Simulation summary

formula & space group & case & experimental value & theory & remark & result \\
\hline
MnP-type molybdenum monoarsenide & - & (001) biaxial strain, ε = -1% & - & PBEsol & - & electronic DOS in a window of about ±0.2 eV centered on the Fermi energy 0.577 states/eV per atom; elastic strain energy 2.714 meV atom⁻¹; average in-plane stress (tensile positive) -2.765 GPa \\
Zr4As3O & Cmmm & - & - & r2SCAN & - & electronic DOS in a window of about ±0.2 eV centered on the Fermi energy 0.468 states/eV per atom \\
Ba$_{2}$Pt$_{4}$CuGe$_{3}$ (barium platinum copper germanide) & P$\bar{4}$m2, no. 115 & keeping the Ba$_{2}$Au$_{4}$CuGe$_{3}$ lattice & - & r2SCAN & - & electronic DOS in a window of about ±0.2 eV centered on the Fermi energy 0.537 states/eV per atom \\
Al$_{3}$AsSeS$_{2}$ & Cm, no. 8 & - & - & optB88-vdW & - & electronic DOS in a window of about ±0.2 eV centered on the Fermi energy 0.373 states/eV per atom \\
Ni$_{3}$Co intermetallic & P6$_{3}$/mmc, no. 194 & (0001) biaxial strain, ε = -2.4% & unstrained Ni3Co (alloy, Fm-3m): ordered moment = 1.9 μB (for Co, neutron diffuse scattering) & HISS & doubtful: the run may have ended in a false, metastable or unconverged electronic or spin state & electronic DOS in a window of about ±0.2 eV centered on the Fermi energy 0.392 states/eV per atom; spin polarization near the Fermi level -57.24 %; maximum local spin moment 2.307 Bohr magnetons \\
Heusler Mn$_{2}$VAl & Fm$\bar{3}$m, no. 225 & - & ordered moment = 1.5 μB (L21, for Mn, 298 K, neutron powder diffraction) & vdW-DF-cx & doubtful & electronic DOS in a window of about ±0.2 eV centered on the Fermi energy 0.737 states/eV per atom; Fermi velocity averaged over the Fermi surface 2.201 10⁵ m/s; spin polarization near the Fermi level -87.87 %; maximum local spin moment 1.304 Bohr magnetons \\
MnNi$_{5}$ intermetallic & P$\bar{6}$2m, no. 189 & - & - & r2SCAN & - & electronic DOS in a window of about ±0.2 eV centered on the Fermi energy 0.956 states/eV per atom; spin polarization near the Fermi level -68.91 %; maximum local spin moment 3.601 Bohr magnetons \\
Ti3MoRu3Co & P4mm & +2% biaxial strain in the (100) plane & - & HSE06 & - & electronic DOS in a window of about ±0.2 eV centered on the Fermi energy 0.276 states/eV per atom; spin polarization near the Fermi level 9.89 %; maximum local spin moment 2.008 Bohr magnetons \\
Ta2Co & I4/mcm & - & - & mTASK & doubtful: the average over energy may be far from the value at the Fermi level itself, and can even change the other way & electronic DOS in a window of about ±0.2 eV centered on the Fermi energy 0.782 states/eV per atom \\
Ta$_{3}$VC$_{4}$ (tantalum vanadium carbide) & Pm$\bar{3}$m, no. 221 & - & - & LDA & - & electronic DOS in a window of about ±0.2 eV centered on the Fermi energy 0.450 states/eV per atom \\
Ti$_{2}$Cr$_{2}$N$_{3}$ (titanium chromium nitride) & I4/mmm, no. 139 & shear strain of +4.5% between the [110] and [001] directions & - & r2SCAN & - & electronic DOS in a window of about ±0.2 eV centered on the Fermi energy 0.590 states/eV per atom; elastic strain energy 8.277 meV atom⁻¹; shearing stress (τ) 6.063 GPa \\
HfV$_{3}$In$_{2}$C$_{2}$ (hafnium vanadium indium carbide) & P3m1, no. 156 & - & - & PBEsol & - & electronic DOS in a window of about ±0.2 eV centered on the Fermi energy 0.646 states/eV per atom \\